Ca$_{4}$SbAsO (I4mm)
functional: r2SCAN
density ρ: 3.65 g/cm^3
formation energy ΔE$_{cp}$ relative to the most competing phases: 1 meV per atom
cohesive energy of the solid: 4.28 eV per atom

La(CN$_{2}$)Cl (P2$_{1}$/m)
functional: r²SCAN+rVV10
magnetic moment per atom: 0.0 μB/atom

Sc$_{2}$Ir (Fd$\bar{3}$m)
functional: r2SCAN
E$_{form}$: -0.8 eV per atom

Mg$_{2}$Sn$_{9}$O$_{13}$ (C2/m)
functional: r2SCAN
reflectivity difference ΔR between polarisations at λ = 633 nm: 54 points
average interband ε$_{2}$ from 800 to 2500 nm: 1.1
spectrally averaged (700–1350 nm) volume-normalised absorption of a small nanosphere in water: 4.3 μm² per μm³
spectrally averaged (400–700 nm) volume-normalised absorption of a small nanosphere in water: 22.8 μm² per μm³

Ga$_{3}$O$_{3}$N (R$\bar{3}$m)
functional: HSE06 with spin-orbit coupling where it matters, over all directions
electron band mass: 0.26 m_0

MgAl$_{2}$Te$_{4}$ (I$\bar{4}$)
functional: HSE06
E$_{form}$: -0.7 eV per atom

HfIrZn (Cmcm)
functional: r2SCAN
E$_{form}$: -0.8 eV per atom

SrSe$_{3}$ (Aea2)
functional: r²SCAN+rVV10
volume per atom: 28 A^3/atom

MgZn3S4 (I-42m)
functional: r²SCAN+rVV10
computed band gap E$_{g}$: 3.0 eV
lab value: Zn0.75Mg0.25S (alloy, P63mc): band gap 3.95 eV (film, 300 K, optical transmission)

Th4GeAs3 (Cmmm)
functional: r²SCAN+rVV10
density ρ: 9.34 g/cm^3
formation energy ΔE$_{cp}$ relative to the most competing phases: 1 meV per atom
cohesive energy of the solid: 6.25 eV per atom
D(E$_{F}$): 0.53 per eV per atom

Cu$_{2}$ZnSiSe$_{3}$S (Cm)
functional: r2SCAN
lattice contribution to the thermal conductivity at 300 K, maximized over direction (Boltzmann equation, r2SCAN functional): 5.62 W/m·K

SrNi$_{2}$(PO$_{4}$)$_{2}$ (P$\bar{1}$)
functional: HSE06
ω$_{max}$(Γ) in HSE06 without LO-TO splitting: 1167 cm-1
HSE06-calculated scattering efficiency S of the strongest Raman band above 50 cm⁻¹: 32.8 10⁻⁹ per cm and steradian
total Raman scattering efficiency above 50 cm⁻¹ (HSE06, LO modes excluded): 150.7 10⁻⁹ per cm and steradian
area of the most intense Raman band as a percentage of the total spectral area (HSE06): 22 %
frequency of the highest-intensity Raman-active mode at the HSE06 level: 970 cm-1

Zr$_{8}$O$_{2}$N$_{3}$ (C2/m)
functional: r2SCAN
remark: without scattering by electrons; metallic, and in good metals electrons carry most of the heat; the lattice part leaves out scattering by electrons, so may be too high
Wiedemann–Franz electronic thermal conductivity at 300 K: 9.10 W/m·K
r2SCAN-BTE κ$_{l}$ ∥ a at 300 K: 13.48 W/m·K
κ$_{lat}$,b (300 K, BTE, r2SCAN): 14.78 W/m·K
c-axis phonon thermal conductivity κ$_{ph}$ at T = 300 K (Boltzmann transport equation, r²SCAN meta-GGA): 15.04 W/m·K
direction-averaged phonon thermal conductivity of the isotopically pure crystal at 300 K from the Boltzmann transport equation with r2SCAN: 15.75 W/m·K
lattice contribution to the thermal conductivity at 300 K, maximized over direction (Boltzmann equation, r2SCAN functional): 15.23 W/m·K

GaTi$_{3}$N$_{2}$ (P6$_{3}$/mmc)
functional: a learned potential, quasi-harmonic to first order, on a structure that the potential relaxed and DFT didn't
thermal expansion coefficient along the c axis at 300 K from a machine-learned potential: 6.6 ppm/°C

Ti$_{3}$IrO (Cmcm), (010) facet
functional: r2SCAN
surface energy γ: 2.0 J/m²

calcite-type InBO$_{3}$ (R$\bar{3}$c), gap: HSE06, wavelength: 589, thickness: 500
functional: r²SCAN with independent particles and HSE06's gap, where absorption reaches 1 per μm
remark: by direct transitions alone, 0.53 eV above the indirect gap
optical absorption edge taken at α = 1 μm⁻¹: 5.32 eV

ZrSi2-type HfGe$_{2}$, wavelength: 633, thickness: 10
functional: r2SCAN
b* (yellowness/blueness): 3
chroma C*: 3
fraction of incident solar radiation absorbed by a flat surface: 42 %
T$_{vis}$ (daylight, 10 nm thick film): 18 %
width of the photon-energy interval showing hyperbolic behaviour: 0.00 eV
reflectivity difference ΔR between polarisations at λ = 633 nm: 7 points

TmTl$_{7}$ (Fm$\bar{3}$m)
functional: r2SCAN
remark: 4f moments left out
magnetic moment per atom: 0.0 μB/atom

MgIn$_{2}$S$_{4}$ (P4$_{1}$22)
functional: r²SCAN+rVV10
modulus of rigidity: 29 GPa
Young's modulus E: 76 GPa

Zr6NiGa2 (P-62m)
functional: r2SCAN
E$_{form}$: -0.4 eV per atom

SnSe2 (I-42d), (110) surface
functional: r²SCAN+rVV10
remark: may be polar
surface energy γ: 0.5 J/m²

BaH(OH) (Pnma)
functional: r2SCAN
volume per atom: 14 A^3/atom

Zr8O3N2 (C2/m)
functional: anisotropic Eliashberg theory in r²SCAN
anisotropic Eliashberg T$_{c}$ (r2SCAN): 0.0 K

Hf2ZrGeO8 (I-42m)
functional: PBE0
computed band gap E$_{g}$: 6.8 eV